Simulation summary

BeCuAgGeS$_{4}$ (I$\bar{4}$) was studied in PBEsol, where its volume per atom equals 18.0 Å^3/atom.
In$_{2}$AsSb (Pmm2) was studied in PET-MAD-S 1.6 (machine-learned potential), where its volume per atom equals 31.5 Å^3/atom.
AlSCl (P3m1) was studied in rev-vdW-DF2, where its volume per atom equals 23.4 Å^3/atom.
PdNi$_{2}$Al (P4/mmm) (at 2.5 GPa) was studied in EAM (force field), where its volume per atom equals 13.2 Å^3/atom.
Within HSE06, Mg$_{2}$SeTe (P3m1) (at 1.5 GPa) is found to have a volume per atom of 28.8 Å^3/atom.
Pb5SnS5Te (P3m1) was studied in optB88-vdW, where its volume per atom equals 30.2 Å^3/atom.
Within PBEsol, Ga$_{5}$Al$_{3}$Sb$_{8}$ (P3m1) is found to have a volume per atom of 28.7 Å^3/atom.
Within LDA, ZnCoB (P4/nmm) is found to have a volume per atom of 9.8 Å^3/atom.
Within r2SCAN, IrCuAl$_{4}$ (C2/m) is found to have a volume per atom of 14.1 Å^3/atom.
Ca$_{2}$CuO$_{3}$ (Immm) was studied in r2SCAN+rVV10, where its volume per atom equals 12.3 Å^3/atom. When Ca2CuO3 (Immm) is measured, the volume is 12.56 Å³/atom (diffraction).
Within HSE06, InScAl3N5 (R3m) is found to have a volume per atom of 12.2 Å^3/atom.
ZnPbP$_{2}$ (I$\bar{4}$2d) was studied in PBE0, where its volume per atom equals 23.9 Å^3/atom.